ordered Ru2Ge0.5Si0.5 (P4/mmm, #123) / PBEsol / cell volume per atom: 14.9 Å³/atom
In3GaAl3P7 (R3m, #160) / r²SCAN / cell volume per atom: 22.7 Å³/atom
RbAu3Si (R3m, #160), (11-20) in-plane biaxial strain of +1.5% / PET-OMat-S (machine-learned potential) / cell volume per atom: 24.5 Å³/atom
Cs2SrCd2S4 (C2/m, #12) / WC / cell volume per atom: 29.3 Å³/atom
Ti6SeO5 (P-62m, #189), (10-10) in-plane biaxial strain of +1% / r2SCAN+rVV10 / cell volume per atom: 10.9 Å³/atom
Bi3S3O2 (I4/mmm, #139) / rVV10 / cell volume per atom: 21.6 Å³/atom [experimental value: volume = 20.31 Å³/atom (diffraction)]
LiTiPtAl (F-43m, #216) / MS-B86bl / cell volume per atom: 14.3 Å³/atom
La2Co2GeSi (P4mm) / PBEsol / cell volume per atom: 19.4 Å³/atom
ordered CdS0.25Se0.75 (Pm, #6) / LDA / cell volume per atom: 26.5 Å³/atom
Na2MgC2O6 (R-3m, #166) / PBEsol / cell volume per atom: 10.6 Å³/atom [experimental value: Na2MgC2O6 (R-3): volume = 10.52 Å³/atom (diffraction)]
SrBi2Sc2O7 (R32, #155) / r²SCAN / cell volume per atom: 18.7 Å³/atom
A15 V3Sn, (001) in-plane biaxial strain of +1% / MS1 / cell volume per atom: 15.3 Å³/atom [experimental value: unstrained V3Sn (Pm-3n): volume = 15.44 Å³/atom (diffraction)]